crystal & case & theory & theoretical largest gap near E_F [eV] & theoretical highest occupied to lowest unoccupied eigenvalue gap [eV] & measured \\
\hline
cinnabar-type HgO & As substitutional on Hg, 1 of 12 replaced & TM & 1.176 & 0.000 & undoped HgO (Pnma): band gap = 2.2 eV (at an unstated temperature) \\